Computed values

Within r2SCAN meta-GGA, Ta5Rh in P4/mmm is found to have an atomic volume of 17.2 Å³/atom.
Within HSE06 hybrid DFT, La5YAu4In2 in I4mm is found to have a theoretical bandgap of 0.00 eV.
Within SOGGA11, MgHfZn in P4/nmm is found to have a near-Fermi-level density of states (DOS, window half-width ≈ 0.2 eV) of 0.554 states/eV per atom.
Within DFT (PBEsol), ordered Hg0.2Zn0.8S0.2Se0.8 in R3m (remark: without LO-TO splitting) is found to have a highest optical phonon frequency at Γ of 313 1/cm.
Within DFT (PBEsol), Mg3WAs3 in Cmcm is found to have an atomic volume of 19.6 Å³/atom.
CuNbVO6 in P1 was studied in DFT (PBEsol) (remark: without LO-TO splitting), where its highest optical phonon frequency at Γ equals 922 1/cm.
Within HSEsol, BaPd2Si in R-3m is found to have a theoretical bandgap of 0.00 eV.
Within r2SCAN meta-GGA, In5GaP5Sb in Pmm2 (remark: without LO-TO splitting) is found to have a highest optical phonon frequency at Γ of 335 1/cm.
chromium disilicide (CrSi2) in Fddd (biaxially strained by +3% in the (001) plane) was studied in rev-vdW-DF2, where its atomic volume equals 12.3 Å³/atom. Measurements on unstrained CrSi2 (P6422) find a volume of 12.02 Å³/atom (diffraction).
Within HISS, L21 HfPd2In is found to have an elastic constant C44 of 76.81 GPa and a Voigt-Reuss-Hill Poisson ratio ν_VRH of 0.363.
Within DFT (PBEsol), Ta2MoO8 in Cmm2 is found to have a CBM effective mass of 0.64 m0.
Within DFT-LDA, CrMn2Ga in Fm-3m (-1.2% biaxial strain in the (001) plane) is found to have a near-Fermi-level density of states (DOS, window half-width ≈ 0.2 eV) of 1.181 states/eV per atom, a mean magnitude of the group velocity on the Fermi surface of 2.329 10⁵ m/s, an electron spin polarization in an energy window around E_F of -40.92 % and a largest single-site spin moment (m_max) of 3.130 μB.